AlBAs2 [Amm2, orthorhombic] | PBE+D3(BJ) | cell volume per atom 20.1 Å^3/atom
B20 cobalt monosilicide [P2_13, cubic] | SCAN | computed bandgap 0.00 eV
HgBe3S2Se2 [R3m, rhombohedral] | PBEsol | crystallographic density Dx 5.197 g/cc | avg. NN distance rNN 2.186 Å | lattice parameter along the a axis 3.650 Å | c lattice constant 37.36 Å | avg. NN distance at the Hg site (4 neighbors) 2.588 Å
NiCoSi4 [R-3m], on the lattice of RuCoSi4 | PBE | avg. NN distance rNN 2.373 Å | avg. NN distance at the Ni site (8 neighbors) 2.426 Å
Sn2NaAsBr2 [P-6m2, hexagonal] | PW91 | density of states N(E) averaged over approximately EF ± 0.2 eV 0.122 states/eV per atom
ZrSnS2Se2 [Cm] | LDA | cell volume per atom 23.0 Å^3/atom
Mo5WN6 [C2/m, monoclinic] | PET-OMAD-S (machine-learned potential) | Voigt–Reuss–Hill shear modulus 200.8 GPa | VRH-averaged elastic modulus E 505.4 GPa | Poisson's ratio (Hill) 0.259 | longitudinal wave speed cL in a polycrystal 7.649 km/s | aggregate shear-wave velocity VS 4.364 km/s | Debye temperature from elastic constants 674.4 K
anatase-type zirconium dioxide | TASK | computed bandgap 5.21 eV; vs measured: ZrO2 (phase not stated): band gap = 5.8 eV (gate oxide)
rhombohedral antimony | revPBE (remark: doubtful) | density of states N(E) averaged over approximately EF ± 0.4 eV 0.168 states/eV per atom
Pd3PtSi4 [P4mm, tetragonal] | PET-OMat-S (machine-learned potential) (remark: without LO-TO splitting) | highest optical phonon frequency at Γ 377 cm^-1
Cu2NiRu [Pmm2, orthorhombic] | MACE-MPA-0 (machine-learned potential) | bulk modulus K 166 GPa
CuAu-I-type Ga2AsSb | PET-MAD-S 1.6 (machine-learned potential) | elastic stiffness c44 45.24 GPa | Poisson's ratio (Hill) 0.241 | empirically predicted hardness HV 5.292 GPa | longitudinal wave speed cL in a polycrystal 4.356 km/s | aggregate shear-wave velocity VS 2.545 km/s | Debye temperature from elastic constants 284.4 K
hexagonal MnNiGe [P63/mmc], +3% uniaxial strain along [1-100] | RPBE | computed bandgap 0.00 eV
CoSnO2 [Pmmm, orthorhombic] | LDA (VWN) | maximum local spin moment 2.141 μB
rock salt lanthanum monotelluride | LDA | bulk modulus K 67 GPa; vs measured: bulk modulus = 55 GPa
IrCoCl6, 2D sheet, +0.75% biaxial strain in its plane | TPSS | ionisation energy 6.47 eV
ZrNiSi2 [P4/mmm] | WC (remark: without LO-TO splitting) | highest optical phonon frequency at Γ 374 cm^-1
Al2Ba [Fd-3m, cubic] | r2SCAN (remark: doubtful) | density of states N(E) averaged over approximately EF ± 0.2 eV 0.444 states/eV per atom
manganese bromide (MnBr2) [P-3m1, trigonal] | rev-vdW-DF2 (remark: not the ground state; without LO-TO splitting) | highest optical phonon frequency at Γ 207 cm^-1
PZT 50/50 (Pb2ZrTiO6) [R3m, rhombohedral], -0.5% biaxial strain in the (0001) plane | PBE | hole eff. mass (directional harmonic avg.) 0.686 m_e | strain energy 0.561 meV atom⁻¹ | mean in-plane stress σ∥ (positive = tensile) -1.361 GPa
CdI2, sheet | PBE | electron affinity χ 3.92 eV
MnTmLiO4 [P4/nmm, tetragonal] | PBE+U | cell volume per atom 11.4 Å^3/atom
NbTaSe5 [Pmm2, orthorhombic] | rSCAN | hole eff. mass (directional harmonic avg.) 0.852 m_e
antifluorite lithium selenide [Fm-3m, cubic] | LDA | electron effective mass m* 0.37 m_e